Simulation summary

- TbMgZn (P-62m, hexagonal): GGA-PBE average volume per atom 23.0 A^3/atom
- BaThO3 (Pnma, orthorhombic): r²SCAN average volume per atom 18.3 A^3/atom; vs experimental value: BaThO3 (Pm-3m): volume 17.98 Å³/atom (diffraction)
- LiRhTl2 (Fm-3m): GGA-PBEsol average volume per atom 18.0 A^3/atom
- Li2MgGa (Fm-3m): GGA-PBE average volume per atom 16.8 A^3/atom
- ZrIr4Be (P4/mmm, tetragonal): r²SCAN average volume per atom 13.9 A^3/atom
- CaMgP2Se6 (R3): r2SCAN+rVV10 average volume per atom 25.4 A^3/atom
- Hg8IBr (R3m, rhombohedral): optB86b-vdW average volume per atom 29.7 A^3/atom
- BaBi2Sb (P4/mmm, tetragonal): optB86b-vdW average volume per atom 32.3 A^3/atom